compound  symmetry  case  theory  remark  result  observed
orthorhombic SnWO5  Pmn21  -3% biaxial strain in the (010) plane  GGA-PBEsol  -  strain energy Es 34.69 meV per atom; half-trace of the in-plane stress tensor (compression negative) -13.45 GPa  -
C40 CrSi2  -  -  r²SCAN  -  theoretical minimum vertical band gap 0.787 eV  smallest direct gap = 0.67 eV (optical absorption)
ε-TaN  P-62m  -  GGA-PBEsol  -  mean atomic volume 11.2 Å³/atom  volume = 11.34 Å³/atom (diffraction)
orthorhombic SrTiO3  Amm2  +1.6% uniaxial strain along [100]  GGA-PBEsol  doubtful: the cell may not be fully relaxed  minimum distance from Ti to its nearest neighbors 1.911 Å; maximum first-shell bond length around titanium 1.978 Å  -
RuNiGeSi  Pmn21  -  GGA-PBEsol  -  mean atomic volume 13.2 Å³/atom  -
trigonal Ag2ClBr  P3m1  -  r²SCAN  -  formation energy -0.54 eV/atom  -
orthorhombic TiGeO4  Pmn21  on the lattice of SnGeO4  RPBE  -  theoretical electronic band gap 1.45 eV  -
monoclinic ScInN2  C2/m  +1.2% uniaxial strain along [001]  PET-MAD-S 1.6 (machine-learned potential)  -  strain energy Es 1.510 meV per atom; uniaxial stress (tension positive) 3.359 GPa  -
monoclinic YCu2InO4  C2/m  on the lattice of ScCu2InO4  LDA  -  theoretical minimum vertical band gap 1.476 eV  -
La2RuCuSb4  P-4m2  +1% biaxial strain in the (100) plane, other dimensions held  GGA-PBEsol  -  mean density of states in a window of roughly ±0.2 eV centred on EF 0.748 states/eV per atom; largest single-site spin moment (m_max) 0.000 Bohr magnetons  -
wurtzite InP  P63mc  -  GGA-PBEsol  -  me* 0.05 m0  InP (P63mc): electron mass = 0.078 m_e (nanostructure, along c, magneto-photoluminescence up to 29 T)
trigonal YScAlN3  P3m1  -  GGA-PBE  -  C33 410.5 GPa; C44 112.6 GPa; directionally averaged hole effective mass (harmonic mean) 0.426 m0  -
monoclinic VPd3Ni2SiGe2  Pm  +2.4% biaxial strain in the (001) plane  GGA-PBE  -  mean density of states in a window of roughly ±0.2 eV centred on EF 0.646 states/eV per atom; near-EF spin polarization -12.67 %; largest single-site spin moment (m_max) 0.986 Bohr magnetons  -
Nb2S5  P2/m  -  r²SCAN  doubtful: it includes the strain energy of another functional's geometry  formation energy -0.73 eV/atom  -
hexagonal InGaS2  P-6m2  at 1 GPa  PBE+D3(BJ)  without LO-TO splitting  ω_max(Γ) 337 cm⁻¹  -
WSeTe  P-3m1  -  HSE06@PBE  -  theoretical minimum vertical band gap 1.805 eV  -